LDA run on intermetallic Ta₂Ti₂WRu₃ (space group No. 99), superlattice, 2/2 stacking finished: density of states N(E) averaged over approximately EF ± 0.4 eV = 0.603 states/eV per atom
PET-OMat-S (machine-learned potential) run on intermetallic V₂FeRu (space group No. 47), superlattice, 3/3 stacking finished: cell volume per atom = 12.8 A^3/atom
optPBE-vdW run on NbCrB3 (space group C2/m), 2 + 2 superlattice (remark: doubtful: it includes the strain energy of another functional's geometry) finished: enthalpy of formation = -0.51 eV atom⁻¹
LDA run on Ta4Pt4SiGe3 (space group Pm) finished: density of states N(E) averaged over approximately EF ± 0.4 eV = 0.501 states/eV per atom
PET-OMAD-S (machine-learned potential) run on PbCdSTe (space group No. 160) finished: Voigt–Reuss–Hill shear modulus = 6.22 GPa, VRH-averaged elastic modulus E = 16.89 GPa, C11 = 57.25 GPa, C12 = 47.48 GPa, C13 = 9.17 GPa, C33 = 11.11 GPa
SevenNet-0 (machine-learned potential) run on Co₂NiCuAl₂In₂ (space group No. 6), superlattice, 2/2 stacking finished: cell volume per atom = 14.1 A^3/atom
LDA run on intermetallic IrAl₂ (space group No. 225) finished: density of states N(E) averaged over approximately EF ± 0.4 eV = 0.410 states/eV per atom
GGA-PBEsol run on TiNi4 (space group R-3m) finished: density of states N(E) averaged over approximately EF ± 0.4 eV = 1.413 states/eV per atom, spin polarisation in the vicinity of the Fermi level = -32.65 %, largest on-site spin moment = 0.560 Bohr magnetons
r²SCAN run on intermetallic MnAg₄ZnAl₂ (space group No. 123) (remark: doubtful: it includes the strain energy of another functional's geometry) finished: enthalpy of formation = -0.02 eV atom⁻¹
PET-OMat-S (machine-learned potential) run on Fe3Pt (space group Pmmn) finished: θD from the mean sound velocity = 366.5 K
r²SCAN+rVV10 run on oP10-chromium tetraboride (remark: doubtful: it includes the strain energy of another functional's geometry) finished: enthalpy of formation = -0.27 eV atom⁻¹
GGA-PBEsol run on Cd₃Hg₃S₄Se₂ (space group No. 1), superlattice, 1/1 stacking finished: power reflection coefficient at 589 nm = 26.37 %, index of refraction at 589 nm = 2.959, index of refraction at 193 nm = 2.067, 193 nm extinction coefficient = 1.469
r²SCAN run on L21 FeCo₂Ga finished: a-axis length = 5.669 Å, volumetric mass density = 8.877 g cm⁻³, mean NN distance = 2.455 Å, mean nearest-neighbour (NN) distance of gallium for a coordination number of 8 = 2.455 Å; vs expt.: a = 5.741 Å (polycrystal, 295 K, powder X-ray diffraction)
r²SCAN run on intermetallic CoIrPt₂Cu₂ (space group No. 12), superlattice, 1/1 stacking finished: net magnetization = 0.47 Bohr magnetons per atom
r²SCAN run on Ba8PbGeP2 (space group P4/mmm), 1 + 1 superlattice finished: enthalpy of formation = -0.83 eV atom⁻¹
MACE-MPA-0+D3(BJ) (machine-learned potential) run on cesium thallium nickel selenide (CsTlNiSe₂) (space group No. 44) finished: cell volume per atom = 28.3 A^3/atom
AFQMC run on rock-salt lead(II) telluride (space group No. 225) finished: E_coh = 3.258 eV atom⁻¹; vs expt.: cohesive energy = 465 kJ/mol (heats of formation)
BEEF-vdW run on intermetallic TiWCoCu (space group No. 6) (remark: doubtful) finished: largest on-site spin moment = 0.376 Bohr magnetons
r²SCAN run on intermetallic TiPdAu (space group No. 67), superlattice, 2/2 stacking finished: enthalpy of formation = -0.61 eV atom⁻¹
rMS-RPBEl run on Hf₂Zr₂FeCoNi₂ (space group No. 38), superlattice, 2/2 stacking finished: calculated band gap = 0.00 eV
MACE-MPA-0 (machine-learned potential) run on Li2TiCrSe4 (space group P2/m) finished: cell volume per atom = 19.0 A^3/atom
WC run on intermetallic HfPdNiGa (space group No. 216) finished: density of states N(E) averaged over approximately EF ± 0.4 eV = 0.599 states/eV per atom
optB88-vdW run on Ag₂SnAsSe₂S₂ (space group No. 1), superlattice, 1/1 stacking (remark: doubtful: it includes the strain energy of another functional's geometry) finished: enthalpy of formation = -0.24 eV atom⁻¹
HSE run on LaBr₂I (space group No. 11) finished: average electron effective mass = 1.12 m₀